Calculated properties

[HSE] orthorhombic TiTa2CN2 (Ama2): mean atomic volume = 11.2 Å³ per atom
[GGA-PBEsol] Ta (Im-3m), +2% uniaxial strain along [001]: ρλ perpendicular to the c-axis = 4.091 10⁻¹⁶ Ω m², out-of-plane (c-axis) ρλ product = 4.342 10⁻¹⁶ Ω m², strain-induced change in total energy = 3.257 meV per atom, σ (uniaxial, tension positive) = 2.948 GPa
[MACE-MPA-0 (machine-learned potential)] TiIr (Cmcm): mean atomic volume = 14.9 Å³ per atom [experiment: TiIr (P4/mmm): volume = 14.74 Å³/atom (diffraction)]
[TM] HgSnCl6 (R-3): m_e* = 0.40 m0
[HSE] rhombohedral InAuO2 (R-3m): E_f = -1.00 eV/atom
[PBEsol+D3(BJ)] orthorhombic CsPO3 (Immm): mean atomic volume = 20.0 Å³ per atom
[BLYP] tetragonal HgMgTe2 (P-4m2), +1% biaxial (001) strain at constant perpendicular cell length: calculated direct gap E_g,dir = 0.477 eV
[PBEsol+D3(BJ)] orthorhombic CaO4Br2 (Ccce) (remark: doubtful: it relaxed to a cell whose proportions differ from the given one's by over 8%): incompressibility = 46 GPa
[AK13] monoclinic AgCuY2Se4 (Cm): orientationally averaged electronic relative permittivity ε_r,∞ = 6.889, isotropically averaged refractive index n(λ → ∞) = 2.625
[HSE] orthorhombic AuAg5Hf6 (Cmm2): mean density of states in a window of roughly ±0.4 eV centred on E_F = 0.415 states/eV per atom
[PET-OMAD-S+D3(BJ) (machine-learned potential)] CsKTeBr4I2 (I-4m2): E_f = -1.26 eV/atom
[HSE] rhombohedral Sc2MgSe (R-3m): mean atomic volume = 22.9 Å³ per atom
[r²SCAN] tetragonal AlScSi (I41md): E_f = -0.47 eV/atom
[HSE06+D3] trigonal PtHf2S6 (P-3m1), +2% strain along [11-20], no Poisson relaxation: mean NN distance = 2.476 Å, shortest bond length from S to its first coordination sphere = 2.382 Å, longest S–neighbour distance in the first coordination sphere = 2.538 Å
[rVV10] monoclinic ZrSe2I2 (C2/m), ε_biax = +2% in the (001) plane (remark: without LO-TO splitting): highest Γ-point phonon frequency = 291 cm⁻¹
[r²SCAN] ZrNi6Al (P4/mmm), -3% biaxial strain in the (110) plane: lowest optical phonon frequency at Γ (imaginary shown as negative) = 140.7 cm⁻¹
[DFT-LDA] CuInSiTe4 (I-4): m_e* = 0.43 m0
[HSEsol+SOC] HgGa4P4Se (R3m), on the lattice of HgGa4As4Se: calculated energy band gap = 0.84 eV
[HSE06+D3(BJ)] InGa3Te10 (Cm): calculated energy band gap = 1.18 eV
[PET-MAD-S 1.6 (machine-learned potential)] monoclinic AlGa3NAs3 (Pm): mean atomic volume = 19.3 Å³ per atom
[HSEsol] MgMoTeO6 (P312): calculated energy band gap = 1.92 eV
[r²SCAN] monoclinic Cd2ZnMgTe4 (Cm), ε_biax = +3% in the (010) plane: mean atomic volume = 34.3 Å³ per atom
[HSE] rhombohedral CaB2HfO6 (R-3c), ε_biax = -2.4% in the (0001) plane: calculated energy band gap = 6.94 eV
[GGA-PBEsol] MoNiGe (P-6m2): mean atomic volume = 13.2 Å³ per atom
[HSE] orthorhombic ZnAl2Mo3V6 (Immm): mean density of states in a window of roughly ±0.4 eV centred on E_F = 0.681 states/eV per atom, polycrystalline shear modulus in the Voigt-Reuss-Hill approximation = 60.24 GPa, VRH Young's modulus = 164.4 GPa, maximum phonon frequency at Γ (simulation cell) = 377.1 cm⁻¹, E_mix (ref. V2MoAl and V2MoZn, both Fm-3m) = -1.444 meV per atom, Poisson's ratio ν_H in the Hill approximation = 0.365
[HSE] tetragonal AlInP2 (P-4m2), ε_biax = +1.5% in the (100) plane: calculated energy band gap = 2.03 eV [experiment: Al0.5In0.5P (alloy, F-43m): smallest direct gap = 2.61 eV (film, 6e+17 carriers per cm³, p-type cladding layer in laser structure, photoreflectance)]
[PET-OMat-S (machine-learned potential)] trigonal NbSi5C6 (P3m1): E_f = -0.11 eV/atom
[mTASK] monoclinic Sn5SrTe6 (C2/m): calculated direct gap E_g,dir = 0.789 eV
[r²SCAN] orthorhombic MnWO4 (Cmmm): net spin moment = 0.00 Bohr magnetons per atom
[EAM (force field)] tetragonal MoW2Ta2 (I4mm): lowest optical phonon frequency at Γ (imaginary shown as negative) = 94.01 cm⁻¹
[r2SCAN-L] cubic MoTa (Fd-3m): E_f = -0.08 eV/atom
[r²SCAN] orthorhombic Bi2O2S (Pnnm), at 16 GPa: unit cell dimension a = 3.700 Å, lattice constant b = 11.39 Å, cell parameter along the c axis = 3.700 Å, density = 10.27 g cm⁻³, mean NN distance = 2.406 Å, shortest bond length from S to its first coordination sphere = 3.055 Å [experiment: Bi2O2S (Pnnm): a = 3.874 Å (X-ray diffraction, on the paper's own axes)]